Simulation summary

Ni2ZnGa [P4/mmm], (110) surface, 6.1 Å film
functional: GGA-PBEsol
E_vac − EF: 4.9 eV

CdHgZnS3 [Imm2], (010) surface, 7.9 Å film
functional: PBE+D3(BJ)
remark: doubtful: it includes the strain energy of another functional's geometry
specific surface energy: 0.6 J m-2

hexagonal C2SiTa4Zn [No. 187], neutral interstitial Ta (Ta_{i}), calculated in a cell of 32 atoms
functional: GGA-PBEsol
density of states N(E) averaged over approximately EF ± 0.4 eV: 0.386 states/eV per atom

Hf2S6Sn, neutral Hf vacancy (V_{Hf}) in a sheet, calculated in a cell of 27 atoms
functional: r2SCAN meta-GGA
calculated maximum gap around the Fermi energy: 1.554 eV
calculated energy gap between occupied and unoccupied states: 1.554 eV

monoclinic Ge5SSe2Te2 [No. 8]
functional: DFT-LDA
remark: doubtful: it includes the strain energy of another functional's geometry
formation energy per atom: -0.2 eV per atom

rhombohedral AsBGaSb [No. 160], (11-20) surface plane, d_slab = 7.6 Å
functional: GGA-PBE
remark: doubtful: it includes the strain energy of another functional's geometry
specific surface energy: 0.6 J m-2

L10 FePt [P4/mmm]
functional: GGA-PBE
magnetic moment per atom: 1.6 Bohr magnetons per atom
experiment: net moment = 1.7 μB/atom

Ca2PbO4 [Pbam], (010) surface, 4.9 Å film
functional: MS2
electron affinity (EA): 3.0 eV

CuPt-type In0.5Al0.5P, Sn substitutional on In (Sn_{In}), 1 in every 7 substituted
functional: PET-OMat-S (machine-learned potential)
substitution energy E_sub: 0.6 eV

fluorite-type CoSi2 [No. 225]
functional: GGA-PBEsol
density of states N(E) averaged over approximately EF ± 0.4 eV: 0.337 states/eV per atom

hexagonal CoIn9KNi [No. 187]
functional: DFT-LDA
density of states N(E) averaged over approximately EF ± 0.4 eV: 0.316 states/eV per atom
E_mix (ref. KCo2In9 and KNi2In9, both P6/mmm): 0.247 meV per atom

trigonal BGaNSb [No. 156], (11-20) surface plane, d_slab = 3.4 Å
functional: vdW-DF-cx
remark: doubtful: it includes the strain energy of another functional's geometry
specific surface energy: 0.4 J m-2

HfSe, film, in (11-20) orientation,, thickness t ≈ 9 Å
functional: DFT-LDA
density of states N(E) averaged over approximately EF ± 0.2 eV: 0.612 states/eV per atom

orthorhombic Br3CsPb [No. 62], (010) surface plane, d_slab = 6.8 Å
functional: DFT-LDA
electron affinity (EA): 2.4 eV

cubic Cu4OSe [No. 215], (110) surface plane, d_slab = 13.2 Å
functional: HSE06 hybrid DFT
calculated E_gap: 1.4 eV

orthorhombic ordered Ge0.5Si0.5O2 [No. 65], N substitutional on O (N_{O}) (next to 1 Ge and 2 Si), +1% equibiaxial strain parallel to (001), a {001} plane of the underlying tetragonal lattice, N doping level 12.5%
functional: GGA-PBEsol
lattice parameter along the a axis: 6.145 Å
lattice parameter b: 6.202 Å
cell length c: 2.808 Å
avg. dopant–NN distance (3 neighbors): 1.877 Å
ΔV/V (per-atom volumes): 1.037 %

rhombohedral CdS2Sn [No. 160], atomically thin sheet, 2-layer slab
functional: PBE+D3(BJ)
remark: doubtful
electron affinity (EA): 4.5 eV

orthorhombic HfO4V [No. 65]
functional: GGA-PBE
lattice parameter along the a axis: 6.584 Å
lattice parameter b: 6.665 Å
cell length c: 3.119 Å

YSc2Ga2N5 [R-3m]
functional: GGA-PBE
calculated maximum gap around the Fermi energy: 0.959 eV
calculated energy gap between occupied and unoccupied states: 0.959 eV

hexagonal N2NbTi [No. 187], (11-20) surface plane, d_slab = 7.4 Å
functional: GGA-PBE
density of states N(E) averaged over approximately EF ± 0.2 eV: 0.755 states/eV per atom

trigonal Al2C2Ta3Ti [No. 156], neutral Al on the Ta site (Al_{Ta}) (site 1 of 3), vs. pure elements, 32 atoms/cell
functional: r2SCAN meta-GGA
remark: doubtful
formation energy: 1.9 eV

trigonal CrMo3N4 [No. 164], In substitutional on Cr (In_{Cr}), 1 in every 4 substituted
functional: r2SCAN meta-GGA
substitution energy E_sub: 3.4 eV

hexagonal C2NbSi [No. 186], (10-10) surface plane, d_slab = 5.5 Å
functional: DFT-LDA
electron affinity (EA): 5.2 eV

hexagonal ordered Ge0.75Si0.25 [No. 187], neutral Si vacancy (V_{Si}), silicon-rich, 32 atoms/cell
functional: r2SCAN meta-GGA
formation energy: 2.5 eV

orthorhombic O2Zr [No. 68], N substitutional on O (N_{O}), 25% N-doped, under -3.6% (110) epitaxial strain
functional: GGA-PBE
calculated maximum gap around the Fermi energy: 2.046 eV
calculated energy gap between occupied and unoccupied states: 0.000 eV
experiment: undoped O2Zr (P21/c): band gap = 5.5 eV

trigonal AlAs3GaIn [No. 156]
functional: r2SCAN meta-GGA
calculated maximum gap around the Fermi energy: 0.596 eV
calculated energy gap between occupied and unoccupied states: 0.596 eV

ordered W0.5Mo0.5Si2, film, in (100) orientation,, ~8 Å slab cut parallel to {001} of the tetragonal parent structure, with Ge occupying the outermost Si sites
functional: GGA-PBEsol
E_vac − EF: 4.5 eV

γ-N4Sn3, neutral N vacancy (V_{N}), calculated in a cell of 28 atoms
functional: GGA-PBE
remark: doubtful
total magnetization of the cell: 0.333 μ_B
highest spin magnetic moment among all atomic sites: 0.031 μ_B

orthorhombic Br2Cs3O2Rb3 [No. 69]
functional: MACE-MPA-0 (machine-learned potential)
formation energy per atom: -1.4 eV per atom

monoclinic NiPdSi2 [No. 4], (100) surface plane, d_slab = 9.0 Å
functional: MACE-MPA-0 (machine-learned potential)
specific surface energy: 1.0 J m-2

Au2P3 [C2/m], Pd substituting for Au (2-fold site), 1 in 12
functional: mBJ
calculated energy gap between occupied and unoccupied states: 0.000 eV

t-HfO2, Si substitutional on Hf (Si_{Hf}), 25% Si-doped, under +3% (001) epitaxial strain
functional: GGA-PBEsol
lattice parameter along the a axis: 3.659 Å
avg. dopant–NN distance (4 neighbors): 1.697 Å